Q: What does DFT-PBEsol give for CaGe2 [P63mc]?
A: The density of states within about 0.2 eV of the Fermi level is 0.121 states/eV per atom.

Task: estimate the DFT-r2SCAN result for a (1 0 0)-oriented surface of ordered MgSe0.4Te0.6 [C2/m] (t_film = 18.3 Å).
Answer: ionization potential 5.37 eV

Task: estimate the WC result for a (11-20)-oriented surface of In2NP [P3m1] (t_film = 3.9 Å).
Answer: theoretical smallest direct gap 1.766 eV

Task: estimate the PBE+D3 result for a (11-20)-oriented surface of CuPt-ordered In0.5Al0.5P [R3m] (t_film = 4.0 Å) (remark: doubtful: it includes the strain energy of another functional's geometry).
Answer: surface energy 0.74 J/m²

Q: What does DFT (LDA) give for a (11-20)-oriented surface of cobalt silicide (Co3Si2) [P-6m2] (t_film = 3.8 Å)?
A: The density of states within about 0.2 eV of the Fermi level is 1.097 states/eV per atom, the spin polarisation near the Fermi level is -24.15 % and the largest spin moment on one atom is 0.502 μB.

Task: estimate the PBE+D3(BJ) result for Sb2Se3 [Pnma].
Answer: volume 26.4 Å³ per atom
Experiment gives it a volume of 27.09 Å³/atom (diffraction).

Q: What does DFT (LDA) give for O_i (q = 0) in titanium vanadium oxide (TiVO4) [Cmmm] (24-site supercell)?
A: The largest shift of a host atom is 0.434 Å.

Task: estimate the PBEsol+D3 result for a (10-10)-oriented surface of wurtzite HgTe [P6_3mc] (t_film = 16.0 Å).
Answer: electron affinity 4.25 eV
In the lab, HgTe (F-43m) shows an electron affinity of 5.5 eV.

Task: estimate the DFT-PBE result for a (11-20)-oriented surface of yttrium indium phosphide (YInP2) [R-3m] (t_film = 4.0 Å).
Answer: surface energy 0.64 J/m²

Q: What does DFT-PBEsol give for a (10-10) film of AuSn (about 8 Å thick, with Pd for the outermost Sn)?
A: The distance from a replaced site to the nearest atom of the rest of the film is 2.789 Å.

Task: estimate the DFT (LDA) result for a (0001)-oriented surface of omega-phase Ti (t_film = 14.9 Å).
Answer: density of states within about 0.2 eV of the Fermi level 1.026 states/eV per atom

Q: What does vdW-DF-cx give for a (11-20)-oriented surface of indium nitride (InN) (t_film = 7.1 Å)?
A: The ionization potential is 5.34 eV.

Task: estimate the DFT-PBEsol result for Ga_Al (q = 0) (site 1 of 2) in ordered Ga0.5Al0.5P [R3m] (biaxially strained by -2.4% in the (0001) plane ({111} in cubic notation), cell of 32 atoms).
Answer: mean outward shift of the defect site's first shell of neighbours -0.004 Å and largest shift of a host atom 0.006 Å

Q: What does rVV10 give for the (100) surface of CoB [Pnma] (7.6 Å film)?
A: The work function is 4.67 eV.

Q: What does HSE06@PBE give for a (1 0 0)-oriented surface of gallium aluminum phosphide (Ga2AlP3) [I-4m2] (t_film = 7.7 Å)?
A: The electron affinity is 3.96 eV.

Q: What does DFT-PBEsol give for a (1 1 0)-oriented surface of cobalt nickel silicide (CoNiSi2) [P4/mmm] (t_film = 11.8 Å)?
A: The work function is 4.85 eV.

Task: estimate the DFT-PBE result for lead hafnium sulfide (PbHfS3) [Pnma].
Answer: lattice constant a 9.264 Å, lattice constant b 3.785 Å, lattice constant c 14.13 Å, density 6.462 g/cm³, mean distance to the nearest neighbour 2.577 Å and shortest distance between two atoms 2.507 Å
Experiment gives PbHfS3 (Pnma) a = 8.988, b = 3.739, c = 13.924 Å (diffraction, on the paper's own axes) and a density of 6.84 g/cm³ (orthorhombic, X-ray density).

Task: estimate the SevenNet-0 (machine-learned potential) result for a (10-10)-oriented surface of hafnium nitride (HfN) [P6_3/mmc] (t_film = 5.4 Å).
Answer: surface energy 1.85 J/m²

Task: estimate the PW91 result for the La-Y-Sc-Tl compound LaYScTl9 [P3m1] (remark: doubtful: it includes the strain energy of another functional's geometry).
Answer: energy of mixing from La2ScTl9 and Y2ScTl9 in the P-3m1 structure -0.071 meV/atom

Task: estimate the DFT-PBEsol result for a (0 1 0)-oriented surface of ordered Zr0.5Ti0.5Si [Pmc2_1] (t_film = 10.4 Å) (remark: doubtful: it includes the strain energy of another functional's geometry).
Answer: surface energy 2.54 J/m²

Q: What does RPBE give for the (11-20) surface of ferroelectric LiTaO3 [R3c] (5.1 Å film)?
A: The theoretical band gap is 3.83 eV.
In experiments on bulk LiTaO3 (R3c), the band gap is 4.6 eV.

Q: What does DFT-PBE give for a (0 1 0)-oriented surface of FeB-type TiSi [Pnma] (t_film = 5.5 Å)?
A: The mean distance to the nearest neighbour is 2.449 Å, the distance between the film's outermost nuclei is 3.895 Å and the shortest distance between two atoms is 2.375 Å.

Q: What does MEAM (force field) give for a (1 1 0)-oriented surface of Co-Pd compound Co2Pd [I4/mmm] (t_film = 3.7 Å)?
A: The surface energy is 2.02 J/m².

Q: What does DFT (LDA) give for a 2D sheet of alpha-PbO (thickness 1 layer)?
A: The cleavage energy is 0.34 J/m².